DFT results

Calculations on a (10-10) film of ZnSe (about 10 Å thick, with S for the outermost Se) with DFT (PBEsol) yield a mean nearest-neighbour (NN) spacing of 2.334 Å, a thickness d from the bottommost to the topmost atom of 8.006 Å and a dNN between a substituted site and the rest of the film of 2.208 Å.
With WC, we obtain for Hf substituting for Nb (site 2 of 2) in ZrNb3C4 (R-3m) (1 in 12) a near-Fermi-level density of states (DOS, window half-width ≈ 0.4 eV) of 0.334 states/eV per atom.
Calculations on rock-salt calcium selenide(0 0 1) surface (thickness t = 14.9 Å) with HSE06@PBE yield a CBM depth below vacuum of 2.07 eV. In experiments on CaSe (Fm-3m), the electron affinity is 2.32 eV (temperature dependence of conductivity and thermionic emission).
With PBE+U, we obtain for thortveitite-type manganese pyrovanadate an average volume per atom of 13.4 Å³ per atom. Experimentally, it has a volume of 12.85 Å³/atom (diffraction).
With DFT-LDA, we obtain for Sb(Si) (site 3 of 3) in trigonal MoSi3C4 (No. 156) (sublattice concentration 1/12) a near-Fermi-level density of states (DOS, window half-width ≈ 0.4 eV) of 0.329 states/eV per atom.
Calculations on C(i)[0] in AlB2-type titanium diboride (24-atom simulation cell, B-rich chemical potentials) with DFT-LDA (remark: doubtful: it includes the strain energy of another functional's geometry) yield an energy of formation of 5.56 eV.
With rVV10, we obtain for rhombohedral chromium silicon telluride (No. 148) an average volume per atom of 28.4 Å³ per atom.
With DFT (PBEsol), we obtain for cubic KIn3 (No. 225) a ΔEf of -0.03 eV atom⁻¹.
Calculations on hexagonal antiperovskite LiBa3N with hybrid DFT (HSE06) yield a calculated E_gap of 0.00 eV.
Calculations on rutile tin dioxide(1 0 0) surface (thickness t = 9.7 Å) with DFT (r2SCAN) yield a VBM depth below vacuum of 8.46 eV. When SnO2 (P42/mnm) is measured, the ionisation energy is 8.6 eV.
With DFT (PBEsol), we obtain for tetragonal CeCu2SiGe (No. 107) (remark: doubtful: it includes the strain energy of another functional's geometry) a ΔEf of -0.55 eV atom⁻¹.
With PET-OMAD-S (machine-learned potential), we obtain for BeCd4Se2Te3 (Cm) a GH of 16.91 GPa, a Hill-averaged Young's modulus of 45.25 GPa, a Voigt-Reuss-Hill Poisson ratio ν_VRH of 0.338, a longitudinal sound velocity vl (polycrystalline) of 3.473 km/s, a transverse elastic wave velocity in the polycrystal of 1.718 km/s and a Debye temperature from elastic constants of 186.9 K.
With DFT (PBEsol), we obtain for FeAl (Pm-3m) a ΔEf of -0.36 eV atom⁻¹. Experiment gives it a formation enthalpy of -50 kJ/mol (thermochemical measurement).
Calculations on S(i)[0] in tetragonal Zn4SSeTe2 (No. 111) (32-atom supercell, referenced to the pure elements) with DFT (r2SCAN) yield an energy of formation of 0.97 eV.
With DFT (PBEsol), we obtain for Ta(W) in triclinic potassium tungstate (No. 2) (sublattice concentration 1/4) a total spin moment ms of the cell of 1 Bohr magnetons and a maximum site-projected spin moment of 0.212 Bohr magnetons.
With DFT (PBEsol), we obtain for monoclinic Ta3GeSi5 (No. 5) a near-Fermi-level density of states (DOS, window half-width ≈ 0.2 eV) of 0.366 states/eV per atom.
Calculations on the (001) surface of Sr2CuO4 (I4/mmm) (18.1 Å film) with DFT (r2SCAN) (remark: doubtful) yield a near-Fermi-level density of states (DOS, window half-width ≈ 0.2 eV) of 0.268 states/eV per atom.
With DFT (r2SCAN), we obtain for tetragonal Sr2ZrSnO6(1 0 0) surface (No. 127) (thickness t = 11.6 Å) a calculated minimum direct band gap of 2.979 eV.
Calculations on a two-dimensional crystal of boron nitride with DFT (PBE) yield a VBM depth below vacuum of 5.84 eV.
Calculations on monoclinic ordered Zr0.5Ti0.5O2 (No. 7) with DFT (PBEsol) yield an average volume per atom of 10.8 Å³ per atom.
With LDA+SOC, we obtain for a thin (100)-oriented layer of titanium monosilicide (~11 Å thick, outermost Ti replaced by Hf) a vacuum work function of 3.82 eV.
With DFT (r2SCAN), we obtain for the (010) surface of BaSe2 (C2/c) (4.8 Å film) a CBM depth below vacuum of 3.82 eV.
With rev-vdW-DF2, we obtain for orthorhombic ZrPtSi2(1 0 0) surface (No. 31) (thickness t = 8.1 Å) (remark: doubtful: it includes the strain energy of another functional's geometry) a surface energy σ of 1.41 J/m².
Calculations on triclinic TeSe3O12 (No. 2) with PBE+D3(BJ) (remark: doubtful: it includes the strain energy of another functional's geometry) yield a ΔE_mix vs. Pnma TeO3 and Pnma SeO3 of 9.764 meV atom⁻¹.
With SCAN, we obtain for tetragonal Lu2Pd2In(1 0 0) surface (No. 127) (thickness t = 11.3 Å) a vacuum work function of 3.36 eV.
Calculations on rhombohedral K4ZnP2(11-20) surface (No. 166) (thickness t = 5.6 Å) with DFT (r2SCAN) yield a surface energy σ of 0.28 J/m².
With SevenNet-l3i5 (machine-learned potential), we obtain for Se substituting for S in ZrSiS (Cmme) (under +1.6% of biaxial strain in the (110) plane, 1 in 8) an energy of substitution of 0.47 eV.
Calculations on the (11-20) surface of ZrTiVN3 (P3m1) (9.1 Å film) with DFT (r2SCAN) yield a CBM depth below vacuum of 2.79 eV.
Calculations on rhombohedral Al3GaP2As2 (No. 160) with r²SCAN+rVV10 (remark: doubtful: the cell and its end members may not have kept one structure) yield a ΔE_mix vs. R3m Al2PAs and R3m Ga2PAs of 5.831 meV atom⁻¹.
With MACE-MPA-0 (machine-learned potential), we obtain for W(S)[0] (next to 3 Mo) in hexagonal ordered W0.5Mo0.5S2 (No. 187) (24-atom supercell, referenced to the pure elements) (remark: doubtful: it includes the strain energy of another functional's geometry) an energy of formation of 5.30 eV.
Calculations on Pb(Al) in hexagonal TiNb4AlC2 (No. 187) (sublattice concentration 1/4) with DFT (PBEsol) (remark: doubtful: the cells may differ in a second way, such as a distortion that only some of them made, so their differences needn't come from the stated change) yield a near-Fermi-level density of states (DOS, window half-width ≈ 0.4 eV) of 0.695 states/eV per atom.
Calculations on zinc-blende gallium nitride(1 1 0) surface (thickness t = 6.4 Å) with DFT (PBE) yield a calculated E_gap of 1.52 eV. Measurements on bulk GaN (zincblende, F-43m) find a band gap of 3.3 eV (extrapolated to 0 K).